crystal; space group; system; method; remark; result; measured
sodium lithium cobalt oxide (NaLiCo2O4); R-3m, no. 166; 1 + 1 superlattice; r2SCAN; -; "density 5.109 g/cm³; mean distance to the nearest neighbour 1.991 Å; lattice constant a 2.846 Å; lattice constant c 29.45 Å; mean distance from Li to its 6 nearest neighbours 2.098 Å; mean distance from Na to its 6 nearest neighbours 2.296 Å"; -
SnGe4Se4Te; R3m; -; SevenNet-l3i5 (machine-learned potential); -; "elastic constant C44 16.61 GPa; Poisson's ratio (Hill average) 0.310; longitudinal speed of sound in a polycrystal 3.216 km/s; transverse speed of sound in a polycrystal 1.686 km/s; elastic Debye temperature 190.1 K"; -
GaSCl; P21/m; on the lattice of AlSCl; PET-OMat-S+D3(BJ) (machine-learned potential); without LO-TO splitting; highest zone-center phonon frequency 429 cm-1; -
scandium hafnium nitride (ScHfN2); R-3m, no. 166; -; PBEsol; -; "longitudinal speed of sound in a polycrystal 7.269 km/s; transverse speed of sound in a polycrystal 4.454 km/s; elastic Debye temperature 653.2 K"; -
indium sulfide (In2S3); R-3, no. 148; -; PBEsol; without LO-TO splitting; highest zone-center phonon frequency 323 cm-1; In2S3 (beta, I41/amd): highest zone-centre phonon 368 cm⁻¹ (300 K, Raman)
TaMo5 intermetallic; Cmmm, no. 65; at 15 GPa; HSEsol; -; computed band gap 0.00 eV; -
ScCo4Zn intermetallic; F-43m, no. 216; +1.5% uniaxial strain along [111]; HSE06; -; volume 14.0 Å³/atom; -
silver gallium telluride (AgGaTe2); I-42d, no. 122; +1.5% biaxial strain in the (110) plane; HSE06; -; "lattice constant a 6.391 Å; lattice constant c 12.33 Å; density 5.712 g/cm³; mean distance to the nearest neighbour 2.690 Å; shortest distance from Te to its first shell of neighbours 2.651 Å; longest distance from Te to its first shell of neighbours 2.827 Å"; "unstrained AgGaTe2 (chalcopyrite, I-42d): density 6.08 g/cm³ (298 K); unstrained AgGaTe2 (I-42d): a = 6.29, c = 11.94 Å"
La4O2Te3S; Cm; -; r2SCAN; -; "density 6.140 g/cm³; mean distance to the nearest neighbour 2.710 Å; lattice constant a 14.35 Å; lattice constant b 6.259 Å; lattice constant c 6.852 Å; β of the conventional cell 118.2 °"; -
B3As2Sb; P-4m2; -; PET-MAD-S 1.6 (machine-learned potential); -; lowest optical phonon at the zone centre (negative if imaginary) 94.27 cm⁻¹; -
zinc gallium tin nitride (ZnGa2SnN4); I-4, no. 82; -; PET-OMAD-S+D3(BJ) (machine-learned potential); -; bulk modulus 169 GPa; -
Ba2SH2; I4/mmm, no. 139; -; N12; -; mean electron effective mass 0.54 m_e; -
RbGeH2; C2; -; r2SCAN+SOC; -; hole mass (harmonic mean over directions) 1.904 m_e; -
MgS2; Pa-3; -; r2SCAN; -; "Poisson's ratio (Hill average) 0.239; longitudinal speed of sound in a polycrystal 6.929 km/s; transverse speed of sound in a polycrystal 4.059 km/s; elastic Debye temperature 503.2 K"; -
Cs2OsO2F4; C2/m, no. 12; -; OFR2; -; volume 18.1 Å³/atom; -
strontium hafnium selenide (Sr2HfSe4); Pbam, no. 55; -; SevenNet-l3i5+D3(BJ) (machine-learned potential); -; "shear modulus (Hill average) 22.15 GPa; Young's modulus (Hill average) 58.01 GPa; Poisson's ratio (Hill average) 0.310; longitudinal speed of sound in a polycrystal 3.749 km/s; transverse speed of sound in a polycrystal 1.968 km/s; elastic Debye temperature 216.4 K"; -
Li2CdSnBr6; R3; -0.75% biaxial strain in the (10-10) plane; PBEsol; -; volume 26.5 Å³/atom; -
C49 HfSi2; Cmcm, no. 63; -; CHGNet 0.3.0 (machine-learned potential); -; volume 16.5 Å³/atom; volume 16.23 Å³/atom (diffraction)
Re2FeSn3 intermetallic; Cmmm, no. 65; -; PBEsol; without LO-TO splitting; highest zone-center phonon frequency 235 cm-1; -
Ba2Sr2ZnAu intermetallic; P-4m2, no. 115; -; vdW-DF3-opt1; -; formation energy -0.27 eV/atom; -
YCu3Ge; P4mm; -; PET-MAD-S 1.6 (machine-learned potential); without LO-TO splitting; highest zone-center phonon frequency 257 cm-1; -
ZnIn2SiP4; I-42m, no. 121; -; r2SCAN; -; volume 22.2 Å³/atom; -
KGaAsH; P3m1, no. 156; -; PBEsol; -; formation energy -0.39 eV/atom; -
lithium silver chloride (LiAg4Cl5); I4/m, no. 87; -; PBEsol; -; mean electron effective mass 0.29 m_e; -